Calculated properties

Calculations on WGe2 (I4/mmm) with PET-OMat-S (machine-learned potential) yield a cell volume per atom of 15.4 A^3/atom.
With PET-OMAD-S (machine-learned potential), we obtain for GaAlNP (Pmc21) a cell volume per atom of 15.0 A^3/atom.
With PET-OMAD-S (machine-learned potential), we obtain for ordered SrHf0.5Zr0.5N2 (C2/m) a cell volume per atom of 14.1 A^3/atom.
Calculations on MgSc4In2HfO12 (C2) with PBE yield a cell volume per atom of 14.5 A^3/atom.
Calculations on ilmenite-type LiNbO3 with PBE yield a cell volume per atom of 11.5 A^3/atom. When LiNbO3 (R-3) is measured, the volume is 11.26 Å³/atom (diffraction).
Calculations on LuBiV2O8 (I-4) with PBEsol yield a cell volume per atom of 11.9 A^3/atom.
With r2SCAN, we obtain for SrCu2O3 (Pmmn) a cell volume per atom of 13.2 A^3/atom.
With LDA, we obtain for Sc2PBr2Cl (Pmmm) a cell volume per atom of 22.9 A^3/atom.
Calculations on GeO2 (P63/mmc) with rigid-ion Morse (force field) yield a cell volume per atom of 20.8 A^3/atom. Experimentally, GeO2 (P42/mnm) has a volume of 9.26 Å³/atom (diffraction).
Calculations on ordered Zn0.75Cd0.25Te0.5Se0.5 (Fmm2) with Stillinger-Weber (force field) yield a cell volume per atom of 26.8 A^3/atom.
Calculations on α-NaS (P-62m) with PBE yield a cell volume per atom of 22.9 A^3/atom. When NaS (R-3m) is measured, the volume is 26.23 Å³/atom (diffraction).
Calculations on hcp Zn (P63/mmc) with PBEsol (remark: doubtful: the k-mesh, or the interpolation on it, may be too coarse) yield a cell volume per atom of 14.2 A^3/atom. Measurements on it find a volume of 15.21 Å³/atom (diffraction).
Calculations on CuAsN2 (I-42d) with MACE-MPA-0 (machine-learned potential) yield a cell volume per atom of 11.6 A^3/atom.
Calculations on TaNbVC3 (P-6) with PET-OMat-S (machine-learned potential) yield a cell volume per atom of 11.4 A^3/atom.
Calculations on Na2CdSnTe4 (I-42m) with PET-OMAD-S (machine-learned potential) yield a cell volume per atom of 29.7 A^3/atom.
Calculations on ordered SnS1.5Se0.5 (Pmc21) with LDA yield a cell volume per atom of 22.4 A^3/atom.